First-principles data

formula	symmetry	case	experimental value	theory	remark	result
AgZn2Al	#119	-	-	r²SCAN	-	volume 15.4 Å³/atom
LiCd2AlSe4	I-4	at 2 GPa	-	PET-OMat-S+D3(BJ) (machine-learned potential)	-	volume 24.2 Å³/atom
Ga2GeTe4	C2/m	-	-	TASK	-	density of electronic states g(E) within roughly 0.2 eV on either side of the Fermi level 0.216 states/eV per atom
Zr2NbN3	Immm	-	-	SOGGA	-	volume 11.3 Å³/atom
ZnHfSb	P4/nmm	-	-	r²SCAN+SOC	-	ΔE_f -0.37 eV/atom
Zr5CN4	#187	on the lattice of Nb5CN4	-	HSE	-	density of electronic states g(E) within roughly 0.2 eV on either side of the Fermi level 0.356 states/eV per atom
WZnAl2	#119	-	-	GGA-PBEsol	-	volume 14.4 Å³/atom
CsKHgO2	#107	-	-	r²SCAN	-	volume 25.5 Å³/atom
CaZn2Ga2N4	#8	-	-	evGW@r²SCAN	-	calculated bandgap energy 2.48 eV
germanium telluride	#63	-	GeTe (R3m): formation enthalpy -7.8 kcal/mol, or -0.169 eV/atom (298 K)	rev-vdW-DF2	-	ΔE_f 0.01 eV/atom
Li2CaBr4	#12	-	-	r²SCAN+D3(BJ)-ATM	-	reciprocal of the direction-averaged inverse hole effective mass 1.092 m0
B35 iron germanide	-	+3% biaxial strain in the (10-10) plane	-	GGA-PBEsol	-	lowest zone-centre optic mode frequency (negative when imaginary) 123.3 cm-1
Hg4Se3Te	Cm	-	-	GGA-PBEsol	-	mean bond length between the Hg site and its 4 nearest neighbours 2.700 Å
CuAu-ordered copper aluminum disulfide	-	at 3 GPa	CuAlS2 (I-42d) at ambient pressure: volume 18.38 Å³/atom (diffraction)	MS-B86bl	-	volume 18.0 Å³/atom
Pd5PtAg2	#10	-	-	HSE	-	density of electronic states g(E) within roughly 0.2 eV on either side of the Fermi level 0.787 states/eV per atom
cuprous chromite	#63	-1.5% uniaxial strain along [100]	unstrained CuCrO2 (R-3m): band gap 3.2 eV	B3PW91	doubtful: the step to a band edge, which was taken from another method's bands, may not hold here	calculated bandgap energy 3.43 eV
ordered Cd0.25Zn0.75Se	#160	-	-	PET-OMAD-S (machine-learned potential)	without LO-TO splitting	highest phonon wavenumber at q = 0 (without LO–TO splitting) 233 cm-1
Nb4Ni4SiGe3	#107	-0.75% uniaxial strain along [110]	-	SevenNet-0 (machine-learned potential)	-	energy relative to the unstrained structure 0.143 meV per atom; uniaxial stress (tension positive) -0.422 GPa
NaLi2Sb	Fm-3m	-	-	HSE	-	volume 19.6 Å³/atom
Sc2GeTe	#194	-	-	vdW-DF-cx	doubtful: it includes the strain energy of another functional's geometry	ΔE_f -1.11 eV/atom
Zr3Ta2Al	Cmmm	-	-	r²SCAN	-	density of electronic states g(E) within roughly 0.4 eV on either side of the Fermi level 1.029 states/eV per atom; maximum phonon frequency at Γ (simulation cell) 306.8 cm-1
Ta3Au	#65	-	-	LDA	-	density of electronic states g(E) within roughly 0.2 eV on either side of the Fermi level 0.768 states/eV per atom; average Fermi velocity 4.157 10⁵ m/s
RbAgSeTe2	#15	-	-	GGA-PBEsol	-	density of electronic states g(E) within roughly 0.2 eV on either side of the Fermi level 0.242 states/eV per atom; Voigt–Reuss–Hill shear modulus 7.43 GPa; Hill-averaged Young's modulus 20.49 GPa; Poisson's ratio from the Hill-averaged bulk and shear moduli 0.378; longitudinal sound velocity v_l (polycrystalline) 2.617 km/s; S-wave velocity of the polycrystalline material 1.158 km/s
hafnium lead carbide	#194	-0.75% biaxial strain in the (0001) plane	-	PET-MAD-S 1.6 (machine-learned potential)	-	energy relative to the unstrained structure 1.593 meV per atom; average in-plane stress (σ_xx + σ_yy)/2 (tensile > 0) -1.925 GPa
Y2InSbO7	#40	-	Y2InSbO7 (pyrochlore, Fd-3m): optical gap 2.62 eV	HLE17	-	calculated direct gap E_g,dir 3.348 eV
magnesium silicon arsenide	#33	-	-	r²SCAN	-	ΔE_f -0.42 eV/atom
SnHf2SiO8	#65	-	-	GGA-PBEsol	without LO-TO splitting	highest phonon wavenumber at q = 0 (without LO–TO splitting) 808 cm-1
InGa2BSb4	#6	+1% biaxial strain in the (001) plane	-	GGA-PBEsol	doubtful: the average over energy may be far from the value at the Fermi level itself, and can even change the other way	density of electronic states g(E) within roughly 0.2 eV on either side of the Fermi level 0.069 states/eV per atom
Mg2GaAl2	#10	-	-	GGA-PBEsol	-	volume 18.5 Å³/atom
KHF	#12	-	-	GGA-PBEsol	-	lowest zone-centre optic mode frequency (negative when imaginary) 69.06 cm-1; mean clamped-ion dielectric constant 1.889; direction-averaged n(0) 1.375
CaZnGa2	#63	-	-	r²SCAN	-	λ_ep 0.522; 300 K electron mean free path 6.680 nm
ordered Sr0.5Ca0.5N6	#22	-	-	SG4	-	average electron effective mass 0.81 m0